Computed values

crystal  space group  system  theory  remark  result  expt.
V₂SiO₄  Fd-3m  temperature: 300  Boltzmann equation in r²SCAN+U  without scattering by spins  average lattice thermal conductivity at room temperature (r2SCAN+U) 35.5 W/mK; minimum over directions of the lattice thermal conductivity κl at room temperature from Boltzmann transport using r2SCAN with a Hubbard U correction 35.47 W/mK; ratio of κph along the most conductive direction to that along the least conductive (300 K, Boltzmann equation, r²SCAN+U) 1.00  -
MgCo2O4  Fd-3m  temperature: 300  r²SCAN+U  -  κL along c at room temperature (r2SCAN+U, phonon BTE) 68.57 W/mK; gain in phonon thermal conductivity at room temperature with a single isotope per element (r2SCAN with a Hubbard U) 1.3 %  -
Ag₂CdGeTe₄  Pc  -  r2SCAN meta-GGA  -  computed VBM–CBM gap 0.48 eV  -
Mg₈Cu₂AgIn₃  P4/mmm  -  r2SCAN meta-GGA  -  mean atomic volume 19.8 Å³ per atom  -
Ba₃InAsP₂  Cmce  gap: HSE06, wavelength: 589, thickness: 50  r2SCAN meta-GGA  -  computed Kane energy at the minimum direct band gap 0.00 eV  -
Pd₃S₈  R-3  -  r2SCAN meta-GGA  -  magnetization M 0.00 Bohr magnetons per atom  -
CsK₈Br  P3m1  -  r²SCAN, harmonic  relaxed again to a volume 8% larger than its try's  lowest zone-center optical phonon frequency from r2SCAN (imaginary modes shown as negative) 8 cm-1; highest zone-centre mode frequency from r²SCAN, neglecting LO–TO splitting 96 cm-1; lowest r2SCAN vibrational frequency among modes that double the unit cell (negative for an imaginary mode) 4 cm-1; r2SCAN most negative phonon frequency (0 if no imaginary modes) 0 cm-1; upper limit of the r2SCAN phonon spectrum 96 cm-1; first moment of the normalized r2SCAN phonon density of states 54 cm-1  -
LiAgSb  F-43m  -  r2SCAN meta-GGA  -  bulk resistivity at room temperature 12.9 micro-ohm cm  -
K₃CuO  Pm-3m  -  HSE06 hybrid DFT  -  computed direct gap Eg^dir 1.56 eV  -
mitrofanovite Pt3Te4  R-3m  -  r²SCAN+rVV10  -  shear modulus G 35 GPa; Young's modulus 89 GPa  -
Li2NiTiO4  P2/c  temperature: 300  Boltzmann equation in PET-OMat, on a structure that the potential relaxed and DFT didn't  -  average κL at room temperature (MLIP, BTE) 4.22 W/mK; lattice thermal conductivity along the most conductive direction at room temperature from the Boltzmann transport equation with a machine-learned potential 5.00 W/mK; lattice thermal conductivity along the least conductive direction at room temperature (BTE, machine-learned potential) 3.42 W/mK; ratio of maximum to minimum directional lattice thermal conductivity at room temperature from the Boltzmann transport equation with a machine learning interatomic potential 1.46; Tr(κL)/3 of the isotope-pure crystal at room temperature from the phonon Boltzmann equation with an ML interatomic potential 4.24 W/mK; average phonon linewidth-to-frequency ratio at room temperature from the Boltzmann transport equation with a machine-learned interatomic potential 5.60 %  -
(NOF₂)(BF₄)  P1  -  HSE06 hybrid DFT  -  computed direct gap Eg^dir 3.91 eV  -
Ga₄Ge₃SiSe₄  R-3m  -  r²SCAN+D4  -  calculated density 4.87 g/cm³; formation energy ΔEcp relative to the most competing phases 6 meV/atom  -
Na₅AgP₆O₁₈  P1  -  r²SCAN+rVV10  -  enthalpy of formation -2.32 eV atom⁻¹  -
Cs₂HfMo₃O₁₂  R32  temperature: 300  Boltzmann equation in PET-MAD, on a structure that the potential relaxed and DFT didn't  -  coherence (tunnelling) conductivity normalised to total κL at room temperature (BTE, MLIP force constants) 26.65 %; fraction of the scattering of heat-carrying phonons arising from four-phonon (4ph) processes at room temperature in a Boltzmann transport calculation with a machine learning interatomic potential (MLIP) 10.7 %; phonon mean free path at 50% cumulative lattice thermal conductivity at room temperature (BTE, machine-learning potential) 3.6 nm; lattice thermal conductivity along the a axis at room temperature from the Boltzmann transport equation with a machine learning interatomic potential 1.34 W/mK; lattice thermal conductivity along the b axis at room temperature from the Boltzmann transport equation with a machine-learning potential 1.34 W/mK; c-axis phonon thermal conductivity κph at room temperature (Boltzmann transport equation, MLFF) 1.83 W/mK  -
Rb3Mo2N5  R-3c  (10-11) surface  r2SCAN meta-GGA  -  γ_surf 0.73 J/m^2  -
KHg2AlTe4  P3121  -  r2SCAN meta-GGA  -  calculated density 5.59 g/cm³; formation energy ΔEcp relative to the most competing phases 20 meV/atom; cohesive energy 2.37 eV atom⁻¹  -
ZnB2S4  I-4  -  r²SCAN+rVV10  -  calculated density 3.29 g/cm³; formation energy ΔEcp relative to the most competing phases 7 meV/atom; cohesive energy 4.39 eV atom⁻¹  -
ZrTa₂O₇  C2  -  HSE06 hybrid DFT  -  computed direct gap Eg^dir 4.80 eV  -
MgAg₇  Fm-3m  -  r2SCAN meta-GGA  -  calculated density 9.31 g/cm³; formation energy ΔEcp relative to the most competing phases 14 meV/atom; cohesive energy 2.78 eV atom⁻¹; total density of states (TDOS) at EF 0.30 per eV per atom  -
NaAg₂  Fd-3m  -  r2SCAN meta-GGA  -  shear modulus G 22 GPa; Young's modulus 59 GPa  -
PbSb2O6-type SrSb2O6  P-31m  -  r2SCAN meta-GGA  -  enthalpy of formation -2.08 eV atom⁻¹  -
LaGdCuTiO₆  P2₁/m  -  r²SCAN+U, with HSE06's ε∞  -  εs 34.3  -
Y₂Zn₁₇  R-3m  (12-32) facet  r2SCAN meta-GGA  -  γ_surf 1.28 J/m^2  -
orthorhombic ZnTa₂O₆  -  -  r²SCANh  -  mean atomic volume 11.3 Å³ per atom  volume = 11.32 Å³/atom (diffraction)
CaGa₂O₄  Pnma  -  DFT (PBEsol)  -  shear modulus G 55 GPa; Young's modulus 144 GPa  -
Pt₂IrTeSe₅  P2/m  -  HSE06 hybrid DFT  -  computed direct gap Eg^dir 0.68 eV  -
RaSrCu₄O₈  Pmmm  -  HSE06 hybrid DFT  -  magnetization M 0.00 Bohr magnetons per atom  -
CaMg₂P₂  Pnma  -  DD-RSH-CAM  -  computed VBM–CBM gap 2.48 eV  -
ZnBe₂O₃  Imm2  temperature: 300  Boltzmann equation in r²SCAN  -  average κL (r2SCAN, 300 K) 42.9 W/mK; minimum principal component of κph(300 K) from the BTE at the r²SCAN level 37.53 W/mK; highest-to-lowest directional ratio of lattice thermal conductivity κl at room temperature obtained by solving the BTE with r2SCAN force constants 1.42; mean relative phonon linewidth at room temperature (BTE, r2SCAN) 0.72 %; coherence fraction κC/(κP + κC) at room temperature from r2SCAN BTE calculations 0.63 %  -
Ba2ScHfO6  Fm-3m  -  r2SCAN meta-GGA  -  root-mean-square Fermi speed ⟨v_F²⟩^(1/2) 2.25 10⁵ m/s; intraband plasma frequency for a-axis polarisation 1.97 eV; plasma energy along the b direction 1.97 eV; ωp (E ∥ c) 1.97 eV  -
YSnS₂  R-3m  -  r²SCAN+rVV10  -  enthalpy of formation -1.43 eV atom⁻¹  -